Calculated properties

* cubic perovskite RbCaH3: hybrid DFT (HSE06) calculated minimum vertical gap between the valence and conduction bands 4.46 eV
* cubic Al8BiAs7 [F-43m]: QSGW calculated E_gap 1.88 eV
* tetragonal Zn2SiTe4 [I-42m]: r2SCAN+rVV10 ρ_calc 5.33 g/cm³, energy relative to the most stable decomposition products 13 meV/atom, cohesive energy (E_coh) 2.93 eV per atom
* C15 Au2Bi (100): DFT (r2SCAN) (remark: perhaps lowered by a distortion) γ_surf 0.73 J m⁻²
* triclinic Bi14CrO24 [P1]: hybrid DFT (HSE06) calculated minimum vertical gap between the valence and conduction bands 3.62 eV, ρ_calc 8.35 g/cm³, energy relative to the most stable decomposition products -4 meV/atom
* perovskite BaSnO3: r2SCAN+rVV10 cell volume per atom 14.0 A^3/atom [experiment: volume 13.87 Å³/atom (diffraction)]
* lime (CaO): G0W0 from r2SCAN calculated G0W0+SOC direct band gap 6.90 eV, lowest direct bandgap relative to the fundamental bandgap (one-shot GW with spin-orbit interaction) 0.45 eV
* zircon-type ScAsO4 [I4_1/amd]: hybrid DFT (HSE06) calculated minimum vertical gap between the valence and conduction bands 6.00 eV
* hexagonal NbMn2 (10-12) [P6_3/mmc]: DFT (r2SCAN) E_vac − EF 3.91 eV
* tetragonal YPt3Ge [P4mm]: DFT (r2SCAN) bulk modulus 132 GPa
* monoclinic RbLiCd3S4 (100) [Cm]: DFT (r2SCAN) γ_surf 0.38 J m⁻²
* tetragonal NaZnP [P4/nmm]: LAK ΔHf -0.55 eV per atom
* rhombohedral Th2TiAl3 (0001) [R-3m]: DFT (r2SCAN) γ_surf 1.56 J m⁻²
* monoclinic Li5TiAs3 (100) [P2_1/c]: DFT (r2SCAN) γ_surf 0.66 J m⁻²
* NaPtAlO4 [Imma]: hybrid DFT (HSE06) calculated minimum vertical gap between the valence and conduction bands 2.04 eV
* RbIn4 [I4/mmm], (101) surface: DFT (r2SCAN) γ_surf 0.46 J m⁻²
* tetragonal FeCu2Al4 [I4/mmm]: DFT (r2SCAN) ρ_calc 4.96 g/cm³, energy relative to the most stable decomposition products 51 meV/atom, cohesive energy (E_coh) 4.04 eV per atom, DOS at EF 0.29 per eV per atom
* tetragonal MnFePd6 (100) [P4/mmm]: DFT (r2SCAN) γ_surf 1.77 J m⁻²
* orthorhombic SrLaIn [Pnma]: DFT (r2SCAN) ΔHf -0.50 eV per atom
* orthorhombic CaZn2O3 [Immm]: hybrid DFT (HSE06) calculated E_gap 3.00 eV
* tetragonal CaGa2SnN4 [I-42m]: hybrid DFT (HSE06) calculated minimum vertical gap between the valence and conduction bands 2.23 eV
* monoclinic Ba3Ca2Si2N6 [C2/c]: DFT (r2SCAN) modulus of elasticity in shear 36 GPa, Young modulus 93 GPa
* orthorhombic BeAl2SiN4 [Pmn2_1]: hybrid DFT (HSE06) calculated E_gap 6.39 eV
* monoclinic Ni2Pd3 [C2/c], j: 0.1, double counting: fixed, bands: pbesol, kelvin: 600: PBEsol+DMFT at 600 K with J = 0.1 eV and a fixed double counting magnetic-ion contribution to the states at the poorer edge of the DMFT gap (0 if there is no gap or a wide band sets it) 0.00 %